Q: What does DFT-r2SCAN give for Au1 K1 Na4 Sb2 (R-3m)?
A: The CBM effective mass is 0.53 m_0.

Task: estimate the DFT-PBE result for Mn2 O4 Sr1 (C2/c) (+1.5% uniaxial strain along [100], other dimensions held) (remark: doubtful).
Answer: CBM effective mass 1.38 m_0

Task: estimate the MS2 result for Cu1 Ta1 (P4/nmm).
Answer: density of electronic states g(E) within roughly 0.2 eV on either side of the Fermi level 0.894 states/eV per atom and average Fermi velocity 3.209 10⁵ m/s

Q: What does PET-OMat-S (machine-learned potential) give for Co3 Ir2 Si10 (R-3m) (-0.8% biaxial strain in the (010) plane)?
A: The energy difference ΔE with respect to the unstrained lattice is 1.288 meV/atom and the average in-plane stress (tensile positive) is -1.836 GPa.

Task: estimate the PET-MAD-S 1.6 (machine-learned potential) result for Br2 K2 P2 Zn3 (Ima2) (+4.5% shear strain between [001] and [100]) (remark: doubtful).
Answer: energy difference ΔE with respect to the unstrained lattice -2.425 meV/atom and shearing stress (τ) -0.114 GPa

Q: What does AM05 give for Si8 Ta1 Ti3 (Cm) (+3.6% uniaxial strain along [010])?
A: The density of electronic states g(E) within roughly 0.4 eV on either side of the Fermi level is 0.340 states/eV per atom.

Q: What does DFT (LDA) give for calcite-type MgCO₃?
A: The V/N is 9.1 Å³ per atom.
Experimentally, it has a volume of 9.31 Å³/atom (297 K, diffraction).

Q: What does PET-MAD-S 1.6 (machine-learned potential) give for Hf1 O5 W1 (Pmma) (at 2.5 GPa)?
A: The V/N is 12.4 Å³ per atom.

Q: What does DFT-PBEsol give for CuAu-ordered GaAlN₂?
A: The theoretical density is 4.737 g/cm³, the average nearest-neighbor distance is 1.909 angstrom, the a-axis lattice constant is 3.143 angstrom, the c-axis lattice parameter is 4.426 angstrom and the ⟨d_NN⟩ (N site, 4-fold coordination) is 1.922 angstrom.

Q: What does DFT-PBEsol give for CdGeN2 (P3m1) (+3% biaxial strain in the (10-10) plane, other dimensions held)?
A: The DOS(E_F) is 0.135 states/eV per atom, the energy difference ΔE with respect to the unstrained lattice is 22.32 meV/atom and the average in-plane stress (tensile positive) is 8.290 GPa.

Task: estimate the PET-OMat-S (machine-learned potential) result for Ba1 Li2 Se4 Sn1 (I-42m).
Answer: formation energy per atom -1.18 eV/atom

Task: estimate the DFT-PBE result for Al1 Mn2 V1 (P4/mmm) (remark: doubtful).
Answer: calculated band gap E_g 0.00 eV

Q: What does DFT-HSE06 give for As1 Cd2 Cl1 (P3m1) (at 4.5 GPa)?
A: The calculated band gap E_g is 0.00 eV.

Task: estimate the DFT (LDA) result for Ga1 P1 (R-3m) (at 4 GPa).
Answer: directional harmonic mean hole mass ⟨1/m_h*⟩⁻¹ 0.233 m_0
Experimentally, Ga1 P1 (sphalerite, F-43m) at ambient pressure has a hole mass of 0.67 m_e.

Q: What does DFT-PBE give for HfZrC2 (R-3m) (-1% biaxial strain in the (0001) plane) (remark: without LO-TO splitting)?
A: The ω_max(Γ) is 687 1/cm.

Q: What does DFT-PBEsol give for Au1 In1 Sn1 (Amm2) (+1% uniaxial strain along [001])?
A: The V/N is 24.0 Å³ per atom.

Q: What does DFT-PBEsol give for Ge1 Ni4 Si3 (Pm)?
A: The calculated band gap E_g is 0.00 eV.

Task: estimate the PBE+U result for Co1 Li2 O6 Si2 (C2/c).
Answer: largest atomic spin magnetic moment 2.710 μ_B

Q: What does DFT-PBE give for Ba2 La1 O6 Ta1 (R-3)?
A: The directional harmonic mean hole mass ⟨1/m_h*⟩⁻¹ is 2.646 m_0.

Q: What does HSE06@PBE give for wurtzite MgTe (P6₃mc)?
A: The calculated band gap E_g is 3.14 eV.
In the lab, it shows a band gap of 3.49 eV (β, wurtzite, direct).

Task: estimate the DFT-PBE result for Bi1 Cs1 F6 (R-3) (+3.6% shear strain between [1-100] and [0001]) (remark: doubtful: the differences between the cells may be largely numerical noise or rounding).
Answer: CBM effective mass 1.34 m_0

Task: estimate the PET-OMat-S (machine-learned potential) result for Ti5CoAl10 (P4mm).
Answer: lowest optical phonon frequency at Γ (imaginary shown as negative) 90.41 1/cm

Task: estimate the SCAN result for Sb1 Sc1 Se1 Te2 (P2₁/m).
Answer: CBM effective mass 0.64 m_0

Task: estimate the DFT-PBE result for Ga2 N1 P1 (P-4m2) (-1.2% uniaxial strain along [100]) (remark: without LO-TO splitting).
Answer: ω_max(Γ) 484 1/cm